DFT results

When Rb2K2Sb2O5 (space group No. 8) is calculated with HSE, the calculated least direct gap is 4.23 eV, the calculated band gap with spin-orbit coupling is 4.12 eV and the calculated least direct gap with spin-orbit coupling is 4.22 eV. When Ba3CuZn3 (space group C2/m) is calculated with r²SCAN, the resistivity times mean free path along worst axis is 44.1 ×10⁻¹⁶ Ω m². When Fr4RbP4 (space group Cm) is calculated with r²SCAN+rVV10, the nearest neighbours (P–P) is 2.18 Å, the nearest neighbours (Rb–P) is 3.45 Å and the nearest neighbours (Fr–P) is 3.59 Å. When ordered AgIn0.5Ga0.5Se2 (space group No. 82) is calculated with r²SCAN+rVV10, the bulk over shear modulus is 4.19, the longitudinal sound speed is 3.60 km/s, the transverse sound speed is 1.53 km/s, the mean sound speed is 1.73 km/s, the Debye temperature is 174 K and the minimum lattice thermal conductivity is 0.42 W/(m K). We ran r²SCAN on Mg2CoZn (space group Imm2) and found that its electrons per atom (filled shells, Co 3d) is 8.0, its band centre from the Fermi level (filled shells, Co 3d) is -2.20 eV, its electrons per atom (filled shells, Zn 3d) is 10 and its band centre from the Fermi level (filled shells, Zn 3d) is -7.53 eV. We ran r²SCAN on CuInCrS4 (space group No. 74) and found that its states at the Fermi level is 0.45 per eV per atom. When Ba2Mg6PdZn (space group Fm-3m) is calculated with r²SCAN, the mean Bader charge (Ba) is 0.95 e, the mean Bader charge (Mg) is 1.05 e, the mean Bader charge (Pd) is -4.57 e and the mean Bader charge (Zn) is -3.62 e. We ran r²SCAN+U on Pr2CoPtO6 (space group No. 14) and found that its mean spins with what they induce (Co) is 3 μB. We ran r²SCAN+rVV10 on Ba2NiUS5 (space group No. 36) and found that its band centre from the Fermi level (filled shells, U 5f) is -1.33 eV, its electrons per atom (filled shells, S 3p) is 4.9 and its band centre from the Fermi level (filled shells, S 3p) is -3.08 eV. We ran r²SCAN on Nb3Ru5 (space group Cmmm) and found that its formation energy is -0.26 eV per atom. When Y5P4Se (space group No. 71) is calculated with r²SCAN, the shear modulus is 63.5 GPa, the Young's modulus is 154 GPa, the Poisson ratio is 0.21, the density is 4.66 g/cm³, the hydrostatic bulk modulus is 89.6 GPa and the universal anisotropy index is 0.42. We ran r²SCAN on C15 YFe2 and found that its states at the Fermi level is 1.14 per eV per atom. When ScZnAl2 (space group No. 40) is calculated with r²SCAN, the field gradient Vzz (Sc) is 1.63 ×10²¹ V/m², the field gradient's asymmetry (Sc) is 0.10, the quadrupole coupling size (Sc) is 8.69 MHz, the highest NQR line (Sc) is 1.86 MHz, the field gradient Vzz (Zn) is -2.03 ×10²¹ V/m² and the field gradient's asymmetry (Zn) is 0.65. When PtAg6Au (space group No. 123) is calculated with r²SCAN, the permittivity at 633 nm (ε1) is -12 and the permittivity at 633 nm (ε2) is 8.0. When In4As3Se (space group No. 121) is calculated with r²SCAN+rVV10, the absorption of a small sphere in water (400 to 700 nm) is 4.4 μm²/μm³ and the absorption of a small sphere in water (700 to 1350 nm) is 15 μm²/μm³. When CoPuBr6 (space group No. 12) is calculated with r²SCAN+U+rVV10, the magnetic moment is 0.00 μB per atom. We ran r²SCAN on ordered Mg0.5Zn0.5TiPd2 (space group No. 166) and found that its interband ε2 (0.5 eV) is 88, its interband ε2 (0.75 eV) is 38, its interband ε2 (1 eV) is 17, its interband ε2 (1.25 eV) is 18, its interband ε2 (1.5 eV) is 17 and its interband ε2 (2 eV) is 14. When (H3O)LiSO4 (space group No. 33) is calculated with r²SCAN, the energy above hull is 10 meV/atom, the cohesive energy is 4.03 eV/atom and the density is 2.05 g/cm³. When Ba2Au5Ga3 (space group P-4m2) is calculated with r²SCAN, the mean Bader basin volume (Ba) is 25.4 Å³, the mean Bader basin volume (Au) is 24.9 Å³ and the mean Bader basin volume (Ga) is 19.2 Å³. We ran r²SCAN+U on RbFeSbF6 (space group P1) and found that its electron density of states mass is 1.9 m_e, its effective density of conduction states at 300 K is 6.5e+19 per cm³, its distance to the next conduction band of its spin is 0.17 eV, its distance to the conduction bottom of the other spin is 0.11 eV, its hole density of states mass is 23 m_e and its effective density of valence states at 300 K is 2.8e+21 per cm³. We ran r²SCAN on SrAg6Sn6 (space group No. 71) and found that its mean Bader basin volume (Sr) is 19.8 Å³, its mean Bader basin volume (Ag) is 20.0 Å³ and its mean Bader basin volume (Sn) is 25.7 Å³. Experiment gives CoSb2O6 (P42/mnm) an ordered moment of 3.3 μB (for Co, give or take 0.2, extrapolated to 0 K, by neutron diffraction). We ran HSE on CoSb2O6 (space group No. 150) and found that its sizes of the largest moments within atomic spheres (Co) is 2.61 μB. When Ce2AlVO6 (space group P21/c) is calculated with r²SCAN+U, the mean Bader charge (Ce) is 2.13 e, the mean Bader charge (Al) is 2.59 e, the mean Bader charge (V) is 1.93 e and the mean Bader charge (O) is -1.46 e. We ran r²SCAN on Ir-193 Moessbauer spectrometry of Ba2RuIr3O12 (space group No. 8) and found that its mean isomer shift against Ir metal is 0.00 mm/s. We ran r²SCAN on Li5InCl8 (space group F-43m) and found that its nearest neighbours (Li–Cl) is 2.37 Å and its nearest neighbours (In–Cl) is 2.39 Å. When Sc2Mg2Pd (space group No. 139) is calculated with r²SCAN, the unscreened plasma energy of free electrons is 4.29 eV, the least unscreened plasma energy over polarisations is 3.01 eV, the lowest plasmon is 11.53 eV, the plasmonic quality −ε1/ε2 at 633 nm is 0.60, the sunlight absorbed by an opaque piece is 38 % and the daylight through a 10 nm film is 37 %. We ran r²SCAN+rVV10 on Cd3ZnTe4 (space group P-43m) and found that its volume is 32.9 Å³ per atom. When Cs2LiAu3F12 (space group No. 148) is calculated with r²SCAN with spin–orbit coupling, the valence spin splitting is 0.00 meV, the valence spin splitting coefficient α is 0.00 eV Å, the conduction spin splitting is 0.00 meV and the conduction spin splitting coefficient α is 0.00 eV Å. We ran r²SCAN+rVV10 on SbP2 (space group No. 12) and found that its electrons per atom (filled shells, Sb 5s) is 1.8, its band centre from the Fermi level (filled shells, Sb 5s) is -9.26 eV, its electrons per atom (filled shells, Sb 5p) is 3.0, its band centre from the Fermi level (filled shells, Sb 5p) is -3.88 eV, its electrons per atom (filled shells, P 3p) is 3.4 and its band centre from the Fermi level (filled shells, P 3p) is -4.40 eV. When NaGaS2 (space group No. 122) is calculated with r²SCAN, the nearest neighbours (Ga–S) is 2.28 Å and the nearest neighbours (Na–S) is 2.78 Å. When HoAl3 (space group No. 166) is calculated with r²SCAN, the permittivity at 633 nm (ε1) is 2.8 and the permittivity at 633 nm (ε2) is 29. When Ag6ZnGa8 (space group No. 148) is calculated with r²SCAN (remark: metallic, and in good metals electrons carry most of the heat), the bulk over shear modulus is 4.93, the longitudinal sound speed is 3.43 km/s, the transverse sound speed is 1.37 km/s, the mean sound speed is 1.55 km/s, the Debye temperature is 177 K and the minimum lattice thermal conductivity is 0.50 W/(m K).